Simulation summary

With hybrid DFT (HSE06), we obtain for NaSr2LaSe4 (P2/m) (-1.5% biaxial strain in the (001) plane, other dimensions held) a calculated direct gap E<sub>g</sub>,dir of 2.209 eV.

With LC-ωPBE, we obtain for As<sub>2</sub>GeO<sub>5</sub> (Cmc2<sub>1</sub>) a calculated direct gap E<sub>g</sub>,dir of 9.240 eV.

With hybrid DFT (HSE06), we obtain for LiMgPdSn-type TiFeCoAl a calculated direct gap E<sub>g</sub>,dir of 1.423 eV.

With HSE12, we obtain for CsLiS (P-6m2) (at the lattice parameters of CsLiSe) a calculated direct gap E<sub>g</sub>,dir of 3.539 eV.

Calculations on S (Cmcm) with HSE06+D3 yield a calculated direct gap E<sub>g</sub>,dir of 2.057 eV.

With LAK, we obtain for Tl<sub>2</sub>H<sub>2</sub>I<sub>3</sub>Br (Fmm2) ((001) in-plane biaxial strain of -1%) a calculated direct gap E<sub>g</sub>,dir of 2.644 eV.

Calculations on ordered In<sub>0.25</sub>Al<sub>0.75</sub>As<sub>0.25</sub>Sb<sub>0.75</sub> (Cm) (pressure: 2 GPa) with TASK yield a calculated direct gap E<sub>g</sub>,dir of 1.611 eV.

With hybrid DFT (HSE06), we obtain for WO3 (Pbcn) (at 9 GPa) a calculated direct gap E<sub>g</sub>,dir of 2.951 eV. As measured, WO3 (P21/c) at ambient pressure has a smallest direct gap of 3.5 eV (direct optical gap, photoelectrochemical).

Calculations on KLi2VO4 (I-42m) with hybrid DFT (HSE06) yield a calculated direct gap E<sub>g</sub>,dir of 5.634 eV.

With MN12-SX, we obtain for ordered In<sub>0.75</sub>Al<sub>0.25</sub>P<sub>0.5</sub>As<sub>0.5</sub> (R3m) a calculated direct gap E<sub>g</sub>,dir of 0.827 eV.

Calculations on ordered Zr<sub>0.25</sub>Ti<sub>0.5</sub>Hf<sub>0.25</sub>O<sub>2</sub> (Cmmm) (at the lattice parameters of ZrTi<sub>2</sub>GeO<sub>8</sub>) with DFT-PBEsol yield a calculated direct gap E<sub>g</sub>,dir of 2.422 eV.

Calculations on Cs4TlF5 (I4) with r²SCAN-L yield a calculated direct gap E<sub>g</sub>,dir of 4.946 eV.

With DFT-PBEsol, we obtain for ZrSe<sub>2</sub> (C2/m) (at the lattice parameters of ZrS<sub>2</sub>) (remark: doubtful: the gap is so narrow that the bands may be crossed or inverted) a calculated direct gap E<sub>g</sub>,dir of 0.253 eV. In the lab, unstrained ZrSe2 (P-3m1) shows a smallest direct gap of 1.61 eV.

Calculations on Cu<sub>2</sub>SiS<sub>2</sub>Te (Imm2) (pressure: 12 GPa) with hybrid DFT (HSE06) yield a calculated direct gap E<sub>g</sub>,dir of 1.947 eV.

Calculations on Ag2Sc2S3Se (C2) with evGW0@r²SCAN yield a calculated direct gap E<sub>g</sub>,dir of 3.631 eV.

Calculations on Ba<sub>2</sub>Sr<sub>2</sub>AsSbI<sub>2</sub> (P2/m) (at the lattice parameters of Ba<sub>2</sub>Sr<sub>2</sub>AsSbBr<sub>2</sub>) with r²SCAN+D3(BJ)-ATM yield a calculated direct gap E<sub>g</sub>,dir of 1.024 eV.

Calculations on Cd3HgSTe3 (Pm) (at 6 GPa) with DFT (r2SCAN) yield a calculated direct gap E<sub>g</sub>,dir of 0.721 eV.

With TPSSh, we obtain for LaAuSe<sub>2</sub> (Pnnm) (at the lattice parameters of LaAuS<sub>2</sub>) a calculated direct gap E<sub>g</sub>,dir of 1.999 eV.

Calculations on cubic Cu<sub>3</sub>N (uniaxial [111] strain of +3%) with AM05 (remark: doubtful: the gap is so narrow that the bands may be crossed or inverted) yield a calculated direct gap E<sub>g</sub>,dir of 0.352 eV. In the lab, Cu3N (Pm-3m) shows a smallest direct gap of 2.22 eV (film, deposited at N2 flow ratio 0.7, 5.0 Pa, Tauc plot).

With PBEsol+D3(BJ), we obtain for Ag2GeS2Te (Cmc21) (+4.5% shear strain between [010] and [001]) a calculated direct gap E<sub>g</sub>,dir of 0.363 eV.

With HLE17, we obtain for AgGaSeTe (Cc) (pressure: 6 GPa) a calculated direct gap E<sub>g</sub>,dir of 1.261 eV.

With GW (G0W0 from HSE06), we obtain for ordered Si<sub>0.5</sub>Ge<sub>0.5</sub> (P-6m2) a calculated direct gap E<sub>g</sub>,dir of 1.409 eV.

With hybrid DFT (HSE06), we obtain for K2NbO3F (I4mm) a calculated direct gap E<sub>g</sub>,dir of 3.973 eV.

Calculations on ordered In<sub>0.2</sub>Ga<sub>0.2</sub>Al<sub>0.6</sub>P (Imm2) (ε<sub>biax</sub> = +1% in the (001) plane, all other strains zero) with hybrid DFT (HSE06) yield a calculated direct gap E<sub>g</sub>,dir of 2.303 eV.

Calculations on Hf<sub>2</sub>TiGeC<sub>4</sub> (P3m1) (at the lattice parameters of Hf<sub>2</sub>TiSiC<sub>4</sub>) with DFT (r2SCAN) yield a calculated direct gap E<sub>g</sub>,dir of 1.363 eV.

Calculations on MgP<sub>2</sub> (Pna2<sub>1</sub>) with DSH yield a calculated direct gap E<sub>g</sub>,dir of 2.546 eV.

Calculations on Al<sub>6</sub>Si<sub>5</sub> (R-3c) with hybrid DFT (HSE06) yield a calculated direct gap E<sub>g</sub>,dir of 1.376 eV.

With hybrid DFT (HSE06), we obtain for MoSeTe (R3m) ((0001) in-plane biaxial strain of +1.5%) a calculated direct gap E<sub>g</sub>,dir of 1.669 eV.

Calculations on K2PdF3Cl (Amm2) with mBEEF yield a calculated direct gap E<sub>g</sub>,dir of 1.995 eV.

With TASK, we obtain for CaZrN<sub>2</sub> (R-3m) ((0001) in-plane biaxial strain of -0.5%) a calculated direct gap E<sub>g</sub>,dir of 1.938 eV.

Calculations on ordered MgSe<sub>0.2</sub>Te<sub>0.8</sub> (I-4m2) with r²SCAN50 yield a calculated direct gap E<sub>g</sub>,dir of 5.361 eV.

Calculations on BiYF<sub>6</sub> (Fm-3m) with hybrid DFT (HSE06) yield a calculated direct gap E<sub>g</sub>,dir of 6.928 eV.